We ran GGA-PBEsol on rhombohedral Sc2InAl2N5 (scandium indium aluminum nitride) in R-3m and found that its lattice parameter along the a axis is 3.077 Å, its c-axis lattice parameter is 37.74 Å, its density is 5.292 g/cc, its mean NN distance is 2.148 Å, its minimum first-shell coordination distance d_min of In is 2.290 Å and its longest In bond length in the first coordination shell is 2.290 Å. We ran r²SCAN on rock-salt NaI and found that its mean atomic volume is 33.5 Å³/atom. Measurements on NaI (Fm-3m) find a volume of 33.90 Å³/atom (diffraction). We ran GFN1-xTB (tight binding) on rhombohedral B2NP in R3m ([0001] axis strained uniaxially by +1.6%) and found that its mean atomic volume is 9.1 Å³/atom. We ran PET-OMat-S (machine-learned potential) on rhombohedral RuBi2FeO6 (ruthenium bismuth iron oxide) in R3 (remark: without LO-TO splitting) and found that its highest-frequency Γ mode without LO–TO splitting is 609 cm^-1. When NbWSe4 in Cmmm is calculated with rSCAN, the density of electronic states g(E) within roughly 0.2 eV on either side of the Fermi level is 0.660 states/eV per atom. We ran GFN1-xTB (tight binding) on Pb4SSe3 in I4/mmm and found that its mean atomic volume is 25.3 Å³/atom. When trigonal Ge2SiC in P3m1 (P = 1 GPa) is calculated with GFN1-xTB (tight binding), the mean atomic volume is 17.7 Å³/atom. When rock-salt AgBr in Fm-3m is calculated with PW91, the mean atomic volume is 24.7 Å³/atom. Measurements on it find a volume of 24.04 Å³/atom (diffraction). We ran DFT-LDA on orthorhombic Sn4PbSi3 (tin lead silicide) in Pmm2 and found that its formation energy is 0.20 eV/atom. When Sc3InN4 in Cmmm (+1% uniaxial strain along [001]) is calculated with SevenNet-0 (machine-learned potential), the mean atomic volume is 11.9 Å³/atom. When monoclinic Ga3AlO6 (gallium aluminum oxide) in Cm ([010] axis strained uniaxially by +2%) is calculated with GGA-PBEsol (remark: doubtful), the directionally averaged hole effective mass (harmonic mean) is 4.591 m_0. When rhombohedral ZnSiSb2 in R3m is calculated with GGA-PBE, the mean atomic volume is 28.4 Å³/atom.